First-principles data

Within r2SCAN, TlReO4 in P21 (no spin) is found to have an E<sub>form</sub> of -1.6 eV per atom.

potassium niobate in P6<sub>3</sub>/mmc was studied in r2SCAN, where its E<sub>form</sub> equals -2.7 eV per atom. Experiment gives KNbO3 (orthorhombic perovskite, Amm2) a formation enthalpy of -1336 kJ/mol (powder, 298 K, oxide melt solution calorimetry with thermochemical cycle).

Within r2SCAN, RbAg<sub>2</sub>P<sub>4</sub> in I4/mmm is found to have an E<sub>form</sub> of -0.2 eV per atom.

ScZrCN in R3m was studied in r2SCAN, where its E<sub>form</sub> equals -1.5 eV per atom.

HC(NH<sub>2</sub>)<sub>2</sub>SnBr<sub>3</sub> in Amm2 was studied in r²SCAN+rVV10, where its E<sub>form</sub> equals -0.5 eV per atom.

Within r²SCAN+rVV10, AgZn<sub>2</sub>InTe<sub>4</sub> in I-42m is found to have an E<sub>form</sub> of -0.4 eV per atom.

Within r²SCAN+D4, RhTe<sub>6</sub>Cl<sub>3</sub> in R-3c is found to have an E<sub>form</sub> of -0.5 eV per atom.

Within r2SCAN, FeSb2O4 in P42/mbc is found to have an E<sub>form</sub> of -1.4 eV per atom.

SnGeSe<sub>3</sub> in Cmc2<sub>1</sub> was studied in r2SCAN, where its E<sub>form</sub> equals -0.3 eV per atom.

4Hb-tantalum diselenide in P6<sub>3</sub>/mmc was studied in r2SCAN, where its E<sub>form</sub> equals -0.9 eV per atom.

ScNiAl4 in Cmcm was studied in r2SCAN, where its E<sub>form</sub> equals -0.5 eV per atom.

Ba<sub>2</sub>AsH in P-3m1 was studied in r2SCAN, where its E<sub>form</sub> equals -0.9 eV per atom.

Within r²SCAN+rVV10, KP<sub>2</sub> in P2<sub>1</sub>/m (no spin) is found to have an E<sub>form</sub> of -0.5 eV per atom.

Within r2SCAN, PdTl in P6/mmm is found to have an E<sub>form</sub> of -0.2 eV per atom.

La<sub>3</sub>NiN in Pnma was studied in PBEsol, where its E<sub>form</sub> equals -0.7 eV per atom.

Within r²SCAN+rVV10, LaThN<sub>2</sub>I in I4mm is found to have an E<sub>form</sub> of -1.9 eV per atom.